DFT results

Zr10Al6O [P-31m], neutral Al interstitial, 34-atom cell | DFT-r2SCAN | density of states within about 0.4 eV of the Fermi energy: 0.759 states/eV per atom
ZrSiTe [P4/nmm], sheet, 2 layers | r2SCAN+rVV10 | cleavage energy Ecl: 0.43 J/m^2
ZrTiO4 [C2/m] | MS2 | calculated min. direct gap: 3.804 eV [lab value: ZrTiO4 (alloy, Pbcn): band gap 3.65 eV (diffuse reflectance at room temperature)]
Ta3CN2 [Ama2] | DFT-PBE | ΔHf: -0.90 eV atom⁻¹
Cd2PI (11-20) [P3m1, No. 156], 8.7 Å film | PBE+D3(BJ) (remark: doubtful: it includes the strain energy of another functional's geometry) | E_surf: 0.34 J/m^2
tantalum tungsten molybdenum nitride TaWMo2N4 [P3m1, No. 156] | DFT (LDA) | density of states within about 0.4 eV of the Fermi energy: 0.342 states/eV per atom
MoSeTe [P-3m1, No. 164], sheet, 4 layers | HSE06@PBE | calculated band gap: 0.88 eV
TaNbRu2 [P4/mmm], (110) surface, 6.5 Å film | DFT-PBE | WF: 4.53 eV
trigonal Te (0001) [P3121, No. 152], 11.9 Å film | HSEsol | E_vac − E_CBM: 5.52 eV [lab value: Te (P3121): electron affinity 4.6 eV]
IrPtO4 [P-421m] | DFT (LDA) (remark: doubtful: it includes the strain energy of another functional's geometry) | ΔHf: -1.03 eV atom⁻¹
Pt2SeSTe2 [P3m1, No. 156] | r2SCAN+D3(BJ) | theoretical density: 9.660 g/cm^3 | average nearest-neighbor distance ⟨dNN⟩: 2.581 angstrom | mean bond length at the S site for 3-fold coordination: 2.489 angstrom | mean bond length at the Se site for 3-fold coordination: 2.538 angstrom
SnGe2SeTe2 [P3m1] | DFT-PBEsol | unit-cell parameter a: 4.173 angstrom | unit cell dimension c: 10.45 angstrom | theoretical density: 6.304 g/cm^3 | average nearest-neighbor distance ⟨dNN⟩: 2.841 angstrom | minimum nearest-neighbour distance: 2.838 angstrom